Calculated properties

Al2YScN4 [P4/mmm], on the lattice of ScInAl2N4 by SCAN → theoretical bandgap energy 0.72 eV
LiCuI2 [P4/mmm] by SevenNet-l3i5 (machine-learned potential) → lowest zone-center optical phonon frequency (negative if imaginary) -49.07 cm-1
SnGe2SiO8 [Cmm2], +2% biaxial strain in the (001) plane, other dimensions held by DFT-PBE → hole effective mass (harmonic mean over directions) 1.493 m_0, strain energy Es 8.795 meV atom⁻¹, mean in-plane stress σ∥ (positive = tensile) 7.157 GPa
SnCdO2 [P4mm], at 2 GPa by DFT (LDA) → volume 15.2 Å³ per atom
Al9NbTi2 [C2/m] by SCAN → average DOS within approximately ±0.4 eV of the Fermi level 0.343 states/eV per atom
Ni4Ta2O9 [P-3c1] by DFT-r2SCAN → maximum atom-resolved spin moment 1.670 μB
Al3PAs2 [P3m1] by MACE-MPA-0 (machine-learned potential) → lowest zone-center optical phonon frequency (negative if imaginary) 73.94 cm-1
moissanite-6H (SiC), started as P63mc by MEAM (force field) → elastic stiffness constant C44 111.2 GPa, energy relative to wurtzite -4.22 meV atom⁻¹, VRH Poisson's ratio 0.254, hardness (Vickers, empirical estimate) 20.38 GPa, longitudinal acoustic velocity (polycrystalline average) 11.29 km/s, shear sound speed (polycrystalline) 6.479 km/s [experiment: C44 163 GPa (6-layer polytype, single crystal, 300 K), Poisson's ratio 0.16 (α (mainly 6H), ceramic, pressureless sintered with B, residual graphite, density 3.163 g/cm3, ultrasonic wave speeds), Knoop hardness 2480 kgf/mm² (6H), longitudinal speed of sound 13300 m/s, or 13.3 km/s (6H, 300 K, ultrasonic resonance); SiC (phase not stated): transverse speed of sound 7.64 km/s (ceramic, density 3.1 g/cm3, acoustic microscopy pulse echo)]